DFT results

DFT (PBEsol) gives MgPd$_{5}$P (space group P4/mmm, no. 123) (remark: not checked against measurements) an electron-phonon coupling parameter of 0.175, a λ$_{tr}$ (∥ a) of 0.181, a λ$_{tr}$,c of 0.182 and an ω$_{ln}$ (log-averaged phonon frequency) of 15.7 meV.
r2SCAN with spin–orbit coupling predicts that CuAu3 (space group Pm-3m) (remark: not checked against measurements) has an electron-phonon coupling parameter of 0.244, a λ$_{tr}$ of 0.256 and an ω$_{ln}$ (log-averaged phonon frequency) of 8.30 meV.
DFT (PBEsol) gives CaCu$_{5}$ (space group P6/mmm, no. 191) (remark: not checked against measurements) an electron-phonon coupling parameter of 0.200, a λ$_{tr}$ (∥ a) of 0.183, a λ$_{tr}$,c of 0.215 and an ω$_{ln}$ (log-averaged phonon frequency) of 15.5 meV.
DFT (PBEsol) gives D022 Al$_{3}$V (space group I4/mmm, no. 139) (D022 structure) (remark: not checked against measurements) an electron-phonon coupling parameter of 0.0874, a λ$_{tr}$ (∥ a) of 0.0871, a λ$_{tr}$,c of 0.103 and an ω$_{ln}$ (log-averaged phonon frequency) of 33.7 meV.
DFT (PBEsol) gives η2-CuAl (space group C2/m, no. 12) (remark: not checked against measurements) an electron-phonon coupling parameter of 0.198, a λ$_{tr}$ along a (xx) of 0.188, a b-axis (yy) transport e-ph coupling constant λ$_{tr}$ of 0.187, a zz element of the transport electron-phonon coupling tensor λ$_{tr}$ of 0.208 and an ω$_{ln}$ (log-averaged phonon frequency) of 22.2 meV.
r2SCAN with spin–orbit coupling predicts that Heusler ScCu2In (space group Fm-3m) (remark: not checked against measurements) has an electron-phonon coupling parameter of 0.293, a λ$_{tr}$ of 0.326 and an ω$_{ln}$ (log-averaged phonon frequency) of 13.5 meV.
RPBE predicts that Cd$_{3}$In (space group Pm$\bar{3}$m, no. 221) (remark: not checked against measurements; the lattice has imaginary phonons at 295 K in one or more functionals) has an electron-phonon coupling parameter of 0.942, a λ$_{tr}$ of 0.855 and an ω$_{ln}$ (log-averaged phonon frequency) of 4.88 meV.
DFT (r2SCAN) predicts that VRh$_{3}$ (space group Pm$\bar{3}$m, no. 221) (remark: not checked against measurements) has an electron-phonon coupling parameter of 0.289, a λ$_{tr}$ of 0.290 and an ω$_{ln}$ (log-averaged phonon frequency) of 21.0 meV.
DFT (r2SCAN) gives LuNi$_{4}$B (space group P6/mmm, no. 191) (remark: not checked against measurements) an electron-phonon coupling parameter of 0.240, a λ$_{tr}$ (∥ a) of 0.226, a λ$_{tr}$,c of 0.243 and an ω$_{ln}$ (log-averaged phonon frequency) of 18.1 meV.
r2SCAN with spin–orbit coupling predicts that CrB-type ZrAl (space group Cmcm, no. 63) (remark: not checked against measurements) has an electron-phonon coupling parameter of 0.445, a λ$_{tr}$ (∥ a) of 0.624, a λ$_{tr}$ along the b axis of 0.462, a λ$_{tr}$,c of 0.451 and an ω$_{ln}$ (log-averaged phonon frequency) of 16.4 meV.
r2SCAN with spin–orbit coupling predicts that Heusler Cu$_{2}$HfAl (remark: not checked against measurements) has an electron-phonon coupling parameter of 0.337, a λ$_{tr}$ of 0.391 and an ω$_{ln}$ (log-averaged phonon frequency) of 12.1 meV.
RPBE predicts that L10 PtCd (remark: not checked against measurements) has an electron-phonon coupling parameter of 0.174, a λ$_{tr}$ (∥ a) of 0.200, a λ$_{tr}$,c of 0.172 and an ω$_{ln}$ (log-averaged phonon frequency) of 8.49 meV.
DFT (r2SCAN) gives Li$_{2}$AuIn (space group F$\bar{4}$3m, no. 216) (remark: not checked against measurements) an electron-phonon coupling parameter of 0.463, a λ$_{tr}$ of 0.457 and an ω$_{ln}$ (log-averaged phonon frequency) of 9.87 meV.
DFT (r2SCAN) gives YCu$_{2}$Si$_{2}$ (space group I4/mmm, no. 139) (remark: not checked against measurements) an electron-phonon coupling parameter of 0.225, a λ$_{tr}$ (∥ a) of 0.239, a λ$_{tr}$,c of 0.231 and an ω$_{ln}$ (log-averaged phonon frequency) of 22.3 meV.
RPBE gives LuRh3B2 (space group P6/mmm) (remark: not checked against measurements) an electron-phonon coupling parameter of 0.825, a λ$_{tr}$ (∥ a) of 0.697, a λ$_{tr}$,c of 0.997 and an ω$_{ln}$ (log-averaged phonon frequency) of 11.1 meV.
RPBE gives LiIrIn$_{2}$ (space group Fm$\bar{3}$m, no. 225) (remark: not checked against measurements) an electron-phonon coupling parameter of 0.420, a λ$_{tr}$ of 0.408 and an ω$_{ln}$ (log-averaged phonon frequency) of 9.15 meV.
DFT (r2SCAN) gives Mg$_{2}$Cu (space group Fddd, no. 70) (with a the shortest axis and c the longest) (remark: not checked against measurements) an electron-phonon coupling parameter of 0.191, a λ$_{tr}$ (∥ a) of 0.185, a λ$_{tr}$ along the b axis of 0.189, a λ$_{tr}$,c of 0.181 and an ω$_{ln}$ (log-averaged phonon frequency) of 18.3 meV.
RPBE predicts that LuIr$_{3}$B$_{2}$ (space group P6/mmm, no. 191) (remark: not checked against measurements; the phonons aren't converged; the lattice has imaginary phonons at 295 K in one or more functionals) has an electron-phonon coupling parameter of 1.15, a λ$_{tr}$ (∥ a) of 1.24, a λ$_{tr}$,c of 1.30 and an ω$_{ln}$ (log-averaged phonon frequency) of 7.85 meV.
RPBE gives FeSi-type PtAl (remark: not checked against measurements) an electron-phonon coupling parameter of 0.208, a λ$_{tr}$ of 0.226 and an ω$_{ln}$ (log-averaged phonon frequency) of 15.9 meV.
r2SCAN with spin–orbit coupling predicts that Mo (remark: not checked against measurements) has an electron-phonon coupling parameter of 0.416, a λ$_{tr}$ of 0.387 and an ω$_{ln}$ (log-averaged phonon frequency) of 23.0 meV. Experimentally, it has an electron–phonon coupling constant of 0.41 (bcc, by McMillan's formula, Coulomb pseudopotential taken as 0.13).
RPBE gives bct In (remark: not checked against measurements) an electron-phonon coupling parameter of 1.11, a λ$_{tr}$ (∥ a) of 0.885, a λ$_{tr}$,c of 0.895 and an ω$_{ln}$ (log-averaged phonon frequency) of 4.91 meV. When it is measured, the electron–phonon coupling constant is 0.69 (by McMillan's formula, inverted McMillan formula from Tc and the Debye temperature).
DFT (r2SCAN) predicts that L12 NbZn$_{3}$ (space group Pm$\bar{3}$m, no. 221) (remark: not checked against measurements) has an electron-phonon coupling parameter of 0.189, a λ$_{tr}$ of 0.226 and an ω$_{ln}$ (log-averaged phonon frequency) of 18.6 meV.
DFT (r2SCAN) gives CaCu5-type LaCu$_{5}$ (remark: not checked against measurements; the phonons aren't converged) an electron-phonon coupling parameter of 0.518, a λ$_{tr}$ (∥ a) of 0.506, a λ$_{tr}$,c of 0.603 and an ω$_{ln}$ (log-averaged phonon frequency) of 10.8 meV.
RPBE gives D022 VNi$_{3}$ (remark: not checked against measurements) an electron-phonon coupling parameter of 0.193, a λ$_{tr}$ (∥ a) of 0.210, a λ$_{tr}$,c of 0.193 and an ω$_{ln}$ (log-averaged phonon frequency) of 23.1 meV.
DFT (PBEsol) predicts that Sc$_{2}$RuIn (space group P4/mmm, no. 123) (remark: not checked against measurements) has an electron-phonon coupling parameter of 0.211, a λ$_{tr}$ (∥ a) of 0.226, a λ$_{tr}$,c of 0.230 and an ω$_{ln}$ (log-averaged phonon frequency) of 15.9 meV.
DFT (PBEsol) gives Pd$_{2}$Be (space group I4/mmm, no. 139) (remark: not checked against measurements) an electron-phonon coupling parameter of 0.173, a λ$_{tr}$ (∥ a) of 0.165, a λ$_{tr}$,c of 0.210 and an ω$_{ln}$ (log-averaged phonon frequency) of 19.1 meV.
DFT (r2SCAN) gives D022 TaNi$_{3}$ (remark: not checked against measurements) an electron-phonon coupling parameter of 0.159, a λ$_{tr}$ (∥ a) of 0.165, a λ$_{tr}$,c of 0.173 and an ω$_{ln}$ (log-averaged phonon frequency) of 19.7 meV.
RPBE gives NiAs-type PtPb (remark: not checked against measurements) an electron-phonon coupling parameter of 0.829, a λ$_{tr}$ (∥ a) of 0.688, a λ$_{tr}$,c of 0.830 and an ω$_{ln}$ (log-averaged phonon frequency) of 6.37 meV.
RPBE gives CrB-type NiB (remark: not checked against measurements) an electron-phonon coupling parameter of 0.221, a λ$_{tr}$ (∥ a) of 0.233, a λ$_{tr}$ along the b axis of 0.264, a λ$_{tr}$,c of 0.281 and an ω$_{ln}$ (log-averaged phonon frequency) of 30.8 meV.
r2SCAN with spin–orbit coupling predicts that LiIrGa$_{2}$ (space group Fm$\bar{3}$m, no. 225) (remark: not checked against measurements) has an electron-phonon coupling parameter of 0.873, a λ$_{tr}$ of 0.861 and an ω$_{ln}$ (log-averaged phonon frequency) of 9.11 meV. Experiment gives LiIrGa2 (Fm-3m) an electron–phonon coupling constant of 0.57 (polycrystal, by McMillan's formula, inverted McMillan formula from Tc and the Debye temperature).
DFT (PBEsol) gives YRh$_{2}$Si$_{2}$ (space group I4/mmm, no. 139) (remark: not checked against measurements) an electron-phonon coupling parameter of 0.295, a λ$_{tr}$ (∥ a) of 0.313, a λ$_{tr}$,c of 0.296 and an ω$_{ln}$ (log-averaged phonon frequency) of 23.2 meV.
DFT (PBEsol) gives L10 PdCd (remark: not checked against measurements) an electron-phonon coupling parameter of 0.130, a λ$_{tr}$ (∥ a) of 0.140, a λ$_{tr}$,c of 0.134 and an ω$_{ln}$ (log-averaged phonon frequency) of 11.7 meV.